Simulation summary

Compound, Symmetry, System, experimental value, Theory, Result
perovskite LaWN₃, -, -, -, PET-OMat-S (machine-learned potential), formation enthalpy -1.09 eV atom⁻¹
Sb₄S₃Te₃, C2/m, biaxially strained by -2% in the (001) plane, -, PBE+D3(BJ), strain energy 4.750 meV atom⁻¹; direction-averaged in-plane stress σip (positive for tension) -1.387 GPa
Ga3Al3N4P2, Cm, -, -, PBEsol, a 12.27 Å; cell length b 3.364 Å; lattice parameter c 8.130 Å; mass per unit volume 4.197 g/cm3; average nearest-neighbor distance ⟨dNN⟩ 1.994 Å; conventional-cell β 105.8 degrees
B₂NP, P3m1, at 6 GPa, -, r2SCAN+D3(BJ), volume per atom 9.2 Å^3/atom
Pb₄As₂S₅Te₂, R3̄m, -, -, r2SCAN+rVV10, calculated lowest direct band-gap energy E_dir 0.390 eV
AlBNP, P3m1, biaxially strained by -1% in the (0001) plane, -, PBE, strain energy 3.241 meV atom⁻¹; direction-averaged in-plane stress σip (positive for tension) -4.427 GPa
LiZnPO₄, I4̄, -2% uniaxial strain parallel to [001], unstrained LiZnPO4 (Cc): volume = 11.97 Å³/atom (diffraction), PBEsol, volume per atom 11.8 Å^3/atom
TiSiO₄, Cmmm, biaxially strained by -1% in the (001) plane, -, PBE, directionally averaged hole effective mass (harmonic mean) 1.723 m_0; strain energy 2.419 meV atom⁻¹; direction-averaged in-plane stress σip (positive for tension) -4.276 GPa